Simulation summary

Q: What does DFT (PBE) give for lithium metal (Li) (Im-3m)?
A: The B0 is 14 GPa.
Measurements on it find a bulk modulus of 11.5 GPa (compressibility).

Q: What does DFT (PBE) give for 1T-ZrS2 (P-3m1) (remark: the highest of several in any direction)?
A: The νLO(Γ) is 333 1/cm.

Q: What does QSGW give for rocksalt strontia (with r2SCAN cell and atomic positions)?
A: The computed energy gap is 7.30 eV.
In the lab, it shows a band gap of 5.7 eV.

Q: What does hybrid DFT (HSE06) give for rocksalt potassium bromide (Fm-3m)?
A: The ωTO(Γ) is 105 1/cm.
When it is measured, the zone-centre TO phonon is 120 cm⁻¹ (NaCl structure, 90 K, inelastic neutron scattering).

Q: What does AM05 give for Heusler Co2MnSi?
A: The volume per atom is 10.7 Å^3/atom.
In the lab, it shows a volume of 11.09 Å³/atom (diffraction).

Q: What does r²SCAN-L give for thallium bismuth telluride (TlBiTe2) (R-3m)?
A: The computed energy gap is 0.72 eV.

Task: estimate the DFT (r2SCAN) result for calcium silicon nitride (CaSiN2) (Pbca).
Answer: ΔHf -1.43 eV per atom

Task: estimate the DFT (r2SCAN) result for Cd2Re2O7 (Fd-3m).
Answer: ΔHf -1.55 eV per atom

Q: What does r²SCANh give for olivine-type lithium nickel phosphate?
A: The length of lattice vector a is 9.991 Å, the unit-cell parameter b is 5.831 Å and the c-axis length is 4.661 Å.
In experiments on it, a = 10.03, b = 5.847, c = 4.677 Å (olivine, orthorhombic, single crystal, 300 K, Pnma setting, neutron diffraction, on the paper's own axes).

Q: What does vdW-DF2 give for aluminum antimonide (AlSb) (remark: without LO-TO splitting)?
A: The highest-frequency Γ mode without LO–TO splitting is 286 1/cm.
In the lab, it shows a highest zone-centre phonon of 319 cm⁻¹ (infrared reststrahlen reflectivity).

Task: estimate the DFT (r2SCAN) result for type-I clathrate Ba4Au3Ge20.
Answer: longitudinal sound velocity 3.96 km s⁻¹, vT 2.12 km s⁻¹ and θD 245 K
When it is measured, the Debye temperature is 235 K (type-I clathrate, diffraction, single-crystal XRD ADPs).

Q: What does PBE0 give for antigorite (Mg48Si34O85(OH)62)?
A: The ΔHf is -2.37 eV per atom.
In experiments on it, the formation enthalpy is -71425 kJ/mol (antigorite, 298.15 K).

Task: estimate the BLYP result for Li3NiCoMnO6 (C2).
Answer: highest Γ phonon frequency (with NAC) 592 1/cm

Task: estimate the r²SCAN-L result for Hg3AsS4Br (P63mc).
Answer: ΔHf -0.26 eV per atom

Q: What does r²SCANh give for orthorhombic calcium metagermanate perovskite?
A: The modulus of elasticity in shear (isotropic) is 121 GPa, the Young's modulus (isotropic average) is 304 GPa, the isotropic Poisson ratio ν is 0.257, the single-crystal elastic constant C11 is 358 GPa, the single-crystal elastic constant C12 is 134 GPa and the single-crystal elastic constant C13 is 117 GPa.
In the lab, it shows a shear modulus of 109 GPa (perovskite, isotropic aggregate value).

Task: estimate the vdW-DF-cx result for PbCuAsS3 (Pmn21).
Answer: volume per atom 21.9 Å^3/atom
As measured, it has a volume of 22.49 Å³/atom (diffraction).